We ran r2SCAN+rVV10 on Mn5Co3 (Cmmm) and found that its shear modulus is 104 GPa and its Young's modulus is 253 GPa.
Experiment gives Cr3C2 (Cr3C2 type, Pnma) a Young's modulus of 386 GPa. Experiment gives Cr3C2 (Pnma) a shear modulus of 182 GPa (polycrystal, ultrasonic interferometry). When orthorhombic Cr$_{3}$C$_{2}$ (Cmcm) (spin polarisation off) is calculated with DFT (r2SCAN), the shear modulus is 155 GPa and the Young's modulus is 401 GPa.
When Er2FeSi2 (C2/m) is calculated with DFT (r2SCAN), the shear modulus is 72 GPa and the Young's modulus is 175 GPa.
In experiments on KI (Fm-3m), the shear modulus is 6.2 GPa (cubic) and the Young's modulus is 15 GPa (polycrystal, 298 K). We ran DFT (r2SCAN) on cubic KI (Fm-3m) and found that its shear modulus is 7 GPa and its Young's modulus is 17 GPa.
When tetragonal Ru$_{3}$Os$_{2}$ZnSi$_{4}$ (P4/mmm) is calculated with DFT (r2SCAN), the shear modulus is 95 GPa and the Young's modulus is 254 GPa.
We ran DFT (PBEsol) on hexagonal Nb$_{2}$CP (P6$_{3}$/mmc) and found that its shear modulus is 152 GPa and its Young's modulus is 378 GPa.
Experimentally, Zr5Si3 (P63/mcm) has a Young's modulus of 220 GPa. When Mn5Si3-type Zr$_{5}$Si$_{3}$ (P6$_{3}$/mcm) is calculated with DFT-LDA, the shear modulus is 90 GPa and the Young's modulus is 223 GPa.
We ran DFT (r2SCAN) on half-Heusler MgPdSb and found that its shear modulus is 34 GPa and its Young's modulus is 90 GPa.
When cubic Sc$_{3}$SnB (Pm-3m) is calculated with DFT (r2SCAN), the shear modulus is 75 GPa and the Young's modulus is 175 GPa.
When monoclinic Sb$_{2}$OSe$_{2}$ (C2/m) is calculated with r2SCAN+rVV10, the shear modulus is 20 GPa and the Young's modulus is 49 GPa.
We ran DFT (r2SCAN) on hexagonal Hf$_{3}$Ru$_{3}$SiAs$_{2}$ (P-62m) and found that its shear modulus is 94 GPa and its Young's modulus is 246 GPa.
We ran DFT (r2SCAN) on B2 NiGa (Pm-3m) and found that its shear modulus is 50 GPa and its Young's modulus is 138 GPa.